DFT results

Within MACE-MPA-0 (machine-learned potential), rhombohedral InBNSb (space group No. 160) (remark: without LO-TO splitting) is found to have a top zone-centre optical mode of 650 1/cm. Within DFT-PBEsol, AlB2-type scandium diboride (biaxial ε∥ = -1.6%, (10-10) plane) (remark: without LO-TO splitting) is found to have a top zone-centre optical mode of 819 1/cm. Within DFT-PBEsol, tetragonal InBAs2 (space group No. 115) (remark: without LO-TO splitting) is found to have a top zone-centre optical mode of 572 1/cm. Within DFT-PBEsol, tetragonal AgZnPS4 (space group No. 82) (remark: without LO-TO splitting) is found to have a top zone-centre optical mode of 526 1/cm. Within DFT-PBEsol, cubic MgO (magnesium oxide) (space group No. 225) (remark: without LO-TO splitting) is found to have a top zone-centre optical mode of 393 1/cm. As measured, MgO (Fm-3m) has a highest zone-centre phonon of 396 cm⁻¹ (rocksalt, single crystal, 300 K, infrared spectroscopic ellipsometry). NaInSe2 (space group R-3m) was studied in DFT-PBEsol (remark: without LO-TO splitting), where its top zone-centre optical mode equals 200 1/cm. alpha-quartz silica (space group No. 152) (at 8 GPa) was studied in DFT-PBEsol (remark: without LO-TO splitting), where its top zone-centre optical mode equals 1122 1/cm. Measurements on SiO2 (P3221) at ambient pressure find a highest zone-centre phonon of 1157 cm⁻¹ (1.5 K, infrared reflectivity fit). Within PET-OMAD-S (machine-learned potential), KZnP (space group P63/mmc) (remark: without LO-TO splitting) is found to have a top zone-centre optical mode of 322 1/cm. lonsdaleite silicon (uniaxial strain ε = +0.8% along [11-20]) was studied in DFT-PBEsol (remark: without LO-TO splitting), where its top zone-centre optical mode equals 502 1/cm. Measurements on unstrained Si (4-layer polytype, P63/mmc) find a highest zone-centre phonon of 516 cm⁻¹ (powder, Raman at room temperature). trigonal GaAl2P3 (space group No. 156) was studied in PET-OMAD-S (machine-learned potential) (remark: without LO-TO splitting), where its top zone-centre optical mode equals 433 1/cm. Within DFT-PBE, B1 lead selenide (at 2 GPa) (remark: without LO-TO splitting) is found to have a top zone-centre optical mode of 53 1/cm. Experiment gives PbSe (Fm-3m) at ambient pressure a zone-centre TO phonon of 44 cm⁻¹ (300 K). Within DFT-PBEsol, zinc-blende boron phosphide (biaxial ε∥ = +1.5%, (001) plane) (remark: without LO-TO splitting) is found to have a top zone-centre optical mode of 794 1/cm. Measurements on unstrained BP (zinc blende, F-43m) find a highest zone-centre phonon of 794 cm⁻¹ (300 K, Raman scattering). CsAu3Te2 (space group P-3m1) was studied in PET-OMat-S (machine-learned potential) (remark: without LO-TO splitting), where its top zone-centre optical mode equals 192 1/cm. Within DFT-PBEsol, OsSe2 (space group P42/mnm) (remark: without LO-TO splitting) is found to have a top zone-centre optical mode of 312 1/cm. NiAs-type scandium monotelluride (space group No. 194) (uniaxial strain ε = -2.4% along [0001]) was studied in DFT-r2SCAN (remark: without LO-TO splitting), where its top zone-centre optical mode equals 210 1/cm. Within PET-MAD-S 1.6 (machine-learned potential), tetragonal ZrWTi2C4 (space group No. 119) (remark: without LO-TO splitting) is found to have a top zone-centre optical mode of 695 1/cm. cubic Mo3Ni (space group No. 221) was studied in DFT-PBEsol (remark: without LO-TO splitting), where its top zone-centre optical mode equals 269 1/cm. Within PET-OMAD-S (machine-learned potential), Sc2Si (space group P63/mmc) (remark: without LO-TO splitting) is found to have a top zone-centre optical mode of 321 1/cm. anti-NiAs-type niobium nitride (biaxial ε∥ = +2%, (0001) plane) was studied in PET-MAD-S 1.6 (machine-learned potential) (remark: without LO-TO splitting), where its top zone-centre optical mode equals 662 1/cm. half-Heusler TiPtGe was studied in DFT-PBEsol (remark: without LO-TO splitting), where its top zone-centre optical mode equals 248 1/cm. Within DFT-PBEsol, rock-salt LiCl (space group Fm-3m) (remark: without LO-TO splitting) is found to have a top zone-centre optical mode of 221 1/cm. When LiCl (Fm-3m) is measured, the highest zone-centre phonon is 201 cm⁻¹ (film, far-infrared transmission). Within DFT (LDA), YC6 (space group Pm-3m) (remark: without LO-TO splitting) is found to have a top zone-centre optical mode of 1589 1/cm. rock-salt lead sulfide was studied in DFT-PBEsol (remark: without LO-TO splitting), where its top zone-centre optical mode equals 69 1/cm. When PbS (Fm-3m) is measured, the highest zone-centre phonon is 65 cm⁻¹ (at 300 K). Within DFT-PBE, L12 Ni3Ge (space group Pm-3m) (at 12 GPa) (remark: without LO-TO splitting) is found to have a top zone-centre optical mode of 317 1/cm.